Simulation summary

Compound	Space group	Case	observed	Method	Remark	Result
GeSe	-	sheet, +1.5% uniaxial strain along a shortest lattice vector	-	PBEsol	-	conduction band minimum below the vacuum level 3.54 eV
L12 Pt3In	Pm-3m	-	-	LAK	-	average DOS within approximately ±0.2 eV of the Fermi level 0.761 states/eV per atom; mean Fermi velocity ⟨vF⟩ 4.023 10⁵ m/s
ErGa3	#221	-	-	AM05+U	-	magnetization M 0.75 μB per atom
Pb2F2ClBr	#99	uniaxially strained by +3% along [100], zero transverse strain	-	PBE	without LO-TO splitting	highest optical phonon frequency at Γ 262 cm⁻¹
MnFeTe2	-	2D form, uniaxially strained in-plane by -2%, normal to a shortest lattice vector	-	PBEsol	-	magnetization M 0.95 μB per atom
Ba2SrTi3O9	#123	+1% axial strain in the [001] direction	-	PBE	-	computed bandgap 1.76 eV
ruthenium tetroxide	#15	(100) plane strained biaxially by -1.5%	-	r2SCAN+D3(BJ)	-	atomic volume 14.2 Å3/atom
LaLuO3	P3m1	-	-	PBEsol	-	electron effective mass 1.10 m_e
Hf5ZrN6	P-6m2	-3.6% biaxial strain in the (11-20) plane, other dimensions held	-	PBE	-	average DOS within approximately ±0.4 eV of the Fermi level 0.214 states/eV per atom; average in-plane stress (tensile positive) -28.02 GPa
LaScSi2O7	C2	-	-	PBE	-	density ρ 4.062 g cm⁻³; average nearest-neighbor distance 1.749 Å; lattice parameter a 6.972 Å; length of lattice vector b 8.894 Å; c lattice constant 4.721 Å; lattice angle β of the conventional cell 100.5 °
CdSn2ZnO4	#99	-	-	r2SCAN+rVV10	-	hole conductivity effective mass (directional harmonic mean) 0.575 m_e
Y2Co2In	#127	-	-	PBE	-	lattice parameter a 7.112 Å; c lattice constant 3.963 Å
Ba3SnNb2O9	P-3m1	+1.5% shear strain between [11-20] and [1-100]	-	PBEsol	doubtful	electron effective mass 1.22 m_e
MgZnSe2	#115	(100) plane strained biaxially by +0.5%	-	PBE	-	atomic volume 25.4 Å3/atom
EuZnSi	Immm	+1.6% biaxial strain in the (100) plane	-	LDA (VWN)	-	magnetization M 2.32 μB per atom
Ca2BiNbO6	#123	-	-	PBE	doubtful	average DOS within approximately ±0.2 eV of the Fermi level 0.146 states/eV per atom
Be2MgZn2O5	#8	(001) plane strained biaxially by -1.5%	-	CHGNet 0.3.0 (machine-learned potential)	-	atomic volume 9.8 Å3/atom
lithium niobate-type zinc metagermanate	-	under biaxial strain of +2% in the (10-10) plane, other dimensions fixed	-	GLLB-SC	-	electron effective mass 0.23 m_e
B31 nickel monosilicide	-	under biaxial strain of +1.6% in the (001) plane, other dimensions fixed	unstrained NiSi (Pnma): band gap 0 eV (a metal, no gap)	LDA	-	computed bandgap 0.00 eV
CaMgF4	#65	+1.2% axial strain in the [100] direction	-	PBE	-	atomic volume 13.9 Å3/atom
Zr2GeSiO8	#35	at the lattice parameters of Zr2TiSiO8	-	mBJ	-	computed Eg^dir 3.915 eV
wurtzite aluminum nitride	-	+0.5% axial strain in the [1-100] direction	unstrained AlN (adamantine, P63mc): band gap 6.2 eV (300 K)	GW (G0W0 from PBE)	-	computed bandgap 5.61 eV
zirconium silicate	#65	P = 12 GPa	-	PBEsol	-	computed Eg^dir 1.497 eV
graphite (C)	P63/mmc	-	volume 8.82 Å³/atom (diffraction)	LDA	-	atomic volume 8.5 Å3/atom